crystal & space group & system & theory & remark & result & experiment \\
\hline
Ge$_2$Si & No. 44 & -4.5% [001] uniaxial strain & optB88-vdW & - & ΔE vs. the undeformed cell 13.48 meV/atom; uniaxial stress (+ tensile, − compressive) -3.976 GPa & - \\
ZnAuCsSe$_2$ & No. 67 & - & GGA-PBEsol & - & lowest zone-center optical phonon frequency (negative if imaginary) 38.33 cm⁻¹; mean high-frequency relative permittivity 6.288; direction-averaged n(0) 2.507 & - \\
BeHg2Zn2Se5 & I-4m2 & +2.4% uniaxial strain along [100], other dimensions held & HSE06 & - & lowest zone-center optical phonon frequency (negative if imaginary) 27.18 cm⁻¹ & - \\
Ca$_3$SeO$_6$ & No. 148 & - & PET-OMat-S+D3(BJ) (machine-learned potential) & - & K$_0$ 118 GPa & - \\
MoCu$_2$Br$_6$ & No. 148 & - & r²SCAN & doubtful: it includes the strain energy of another functional's geometry & ΔE$_f$ -0.67 eV/atom & - \\
SnHfS$_2$Se$_2$ & No. 6 & - & rVV10 & without LO-TO splitting & highest Γ-point phonon frequency 300 cm⁻¹ & - \\
ScLuLa$_6$O$_2$ & No. 225 & ε$_{biax}$ = +1% in the (001) plane, all other strains zero & r²SCAN+D3(BJ) & - & average DOS within approximately ±0.2 eV of the Fermi level 0.831 states/eV per atom; ΔE vs. the undeformed cell 2.118 meV/atom; average of the two in-plane principal stresses (tension taken as positive) 1.276 GPa & - \\
Hg$_2$La$_3$ & No. 139 & - & GGA-PBEsol & - & K$_0$ 38 GPa & - \\
tungsten diphosphide & No. 36 & - & HISS & - & V/N 14.4 Å^3/atom & volume = 14.64 Å³/atom (diffraction) \\
InRhLi$_2$ & No. 216 & cell parameters taken from Li$_2$AgIn & r²SCAN+rVV10 & - & average DOS within approximately ±0.2 eV of the Fermi level 0.380 states/eV per atom; ⟨v$_F$⟩ 7.206 10⁵ m/s & - \\
AlAg$_4$ & No. 71 & cell parameters taken from Mg$_4$Al & GGA-PBEsol & - & average nearest-neighbor distance ⟨d$_{NN}$⟩ 3.070 Å; mean distance between the silver site and the 12 closest atoms 3.106 Å & - \\
SiSn & P63mc & - & LDA & - & lowest zone-center optical phonon frequency (negative if imaginary) 37.44 cm⁻¹ & - \\